DFT results

crystal & space group & system & functional & remark & result & measured \\
\hline
Al$_{5}$Ni$_{4}$Ti & P4/mmm & biaxially strained by +2% in the (001) plane & HSE06 & - & theoretical band gap 0.00 eV & - \\
TiO$_{2}$(B) & C2/m & sheared by +2.25% between the [001] and [010] axes & SevenNet-0 (machine-learned potential) & - & energy difference ΔE with respect to the unstrained lattice 0.959 meV/atom; shear stress τ 1.124 GPa & - \\
MnMgRb$_{2}$F$_{6}$ & P4/mmm & biaxially strained by +0.5% in the (001) plane & HSE06 & not the ground state & net spin moment 0.50 μ_B/atom & - \\
C$_{20}$H$_{28}$F$_{2}$O$_{4}$ & P2$_{1}$/c & - & rVV10 & - & isotropic shear modulus μ (Hill approximation) 6.44 GPa; aggregate Young's modulus Y (VRH) 16.70 GPa; ν$_{VRH}$ 0.297 & - \\
Cu$_{2}$LaNaI$_{6}$ & R$\bar{3}$ & - & HSE06 & - & cell volume per atom 39.6 Å^3/atom & - \\
TlAgNa$_{2}$F$_{6}$ & R3 & biaxially strained by -3% in the (11$\bar{2}$0) plane & vdW-DF3-opt1 & - & theoretical lowest direct bandgap 1.039 eV & - \\
ScIr2Co & P4/mmm & - & PBEsol+SOC & - & density of electronic states g(E) within roughly 0.2 eV on either side of the Fermi level 1.187 states/eV per atom; highest spin magnetic moment among all atomic sites 0.547 μB; largest absolute orbital contribution to an atom's magnetic moment 0.061 μB & - \\
C6HCl2N3O6 & C2 & - & HSE06+D3 & doubtful & average electron effective mass 5.16 m_0 & - \\
CuAu-type PtNi & - & biaxially strained by +1.2% in the (100) plane & r²SCAN-L & - & cell volume per atom 13.5 Å^3/atom & - \\
CdAsP & C2 & at 1.5 GPa & LDA & - & density of electronic states g(E) within roughly 0.2 eV on either side of the Fermi level 0.308 states/eV per atom & - \\
SrSbO$_{3}$ & C2/m & - & revM06 & - & strong-absorption edge at α = 10 × 10⁴ cm⁻¹ 4.581 eV; reflectance at 589 nm 12.57 %; index of refraction n for 589 nm light 2.099; extinction coefficient κ (λ = 589 nm) 0.000; index of refraction n for 193 nm light 2.253; extinction coefficient κ (λ = 193 nm) 0.294 & - \\
NbBiO$_{4}$ & Cmc2$_{1}$ & - & MACE-MPA-0+D3(BJ) (machine-learned potential) & - & cell volume per atom 14.0 Å^3/atom & NbBiO4 (P-1): volume = 13.55 Å³/atom (diffraction) \\